DFT results

DFT-PBE predicts that TiPt2NiSi4 (Pm, No. 6) has a volume of 14.8 Å³ per atom. DFT-PBE gives W2CuAl5 (P4/mmm, No. 123) a volume of 14.8 Å³ per atom. DFT-r2SCAN predicts that Y2HfGeO7 (Cm, No. 8) (at 10 GPa) has a volume of 11.6 Å³ per atom. DFT-PBEsol predicts that TaSiC2 (P63mc, No. 186) (ε_[1-100] = -0.75%, uniaxial) has a volume of 12.1 Å³ per atom. DFT-PBEsol predicts that ordered Sn0.25Si0.75 (P3m1, No. 156) has a volume of 23.3 Å³ per atom. DFT-PBEsol gives Cu2ZrP2 (P-3m1, No. 164) (under biaxial strain of +1.6% in the (0001) plane) a volume of 15.4 Å³ per atom. DFT (LDA) predicts that ordered Sn0.25Si0.75O2 (Cmmm, No. 65) (ε_[001] = -1.6%, uniaxial) has a volume of 8.6 Å³ per atom. DFT-PBEsol gives ordered Pt2Si0.5Ge0.5 (P-6m2, No. 187) a volume of 15.0 Å³ per atom. PBEsol+D3(BJ) gives BiSbTe3 (C2/m) (C2/m order with 56% unlike pairs) a volume of 30.9 Å³ per atom. As measured, SnTe (Fm-3m) has a volume of 31.55 Å³/atom (diffraction). LAK predicts that cubic stannous telluride has a volume of 35.0 Å³ per atom. CHGNet 0.3.0 (machine-learned potential) predicts that HfTiNb2C2N2 (P3m1, No. 156) (ε_[11-20] = +2%, uniaxial) has a volume of 11.1 Å³ per atom. DFT-r2SCAN gives L12 scandium trialuminide (under biaxial strain of +1.5% in the (001) plane) a volume of 17.4 Å³ per atom. MACE-MPA-0 (machine-learned potential) gives TaW3 (Ama2, No. 40) a volume of 16.7 Å³ per atom. MACE-MPA-0 (machine-learned potential) predicts that Sn2Ge5Si5 (P3m1) (+2% uniaxial strain along [11-20]) has a volume of 24.1 Å³ per atom. As measured, unstrained MgTiO3 (R-3) has a volume of 10.25 Å³/atom (diffraction). PET-OMAD-S (machine-learned potential) gives ilmenite magnesium titanium trioxide (under biaxial strain of +2% in the (0001) plane) a volume of 10.5 Å³ per atom. PET-MAD-S 1.6 (machine-learned potential) gives ordered Ga0.5Al0.5Sb (P3m1, No. 156) a volume of 29.2 Å³ per atom. EAM (force field) gives Fe5Co4Pt2Ni3 (P4mm, No. 99) (ε_[001] = -3%, uniaxial) a volume of 11.4 Å³ per atom. PET-OMAD-S (machine-learned potential) predicts that InSbTe3 (Cm, No. 8) (at 0.5 GPa) has a volume of 34.7 Å³ per atom. DFT-PBE predicts that NiPt (P-6m2, No. 187) has a volume of 13.6 Å³ per atom. PET-OMAD-S (machine-learned potential) gives Zr4AlPb (P-6m2) a volume of 21.2 Å³ per atom. PET-OMat-S (machine-learned potential) gives TaSi3C4 (P3m1, No. 156) (ε_[11-20] = -0.8%, uniaxial) a volume of 11.4 Å³ per atom. SevenNet-0 (machine-learned potential) predicts that KScCuO3 (Imm2) has a volume of 12.6 Å³ per atom. In the lab, SnO2 (P42/mnm) at ambient pressure shows a volume of 11.92 Å³/atom (diffraction). revPBE+D3(BJ) gives cassiterite (tin(IV) oxide) (at 5 GPa) a volume of 12.2 Å³ per atom. DFT-PBE predicts that Y3Fe3Co10C2 (P6/mmm, No. 191) has a volume of 12.8 Å³ per atom.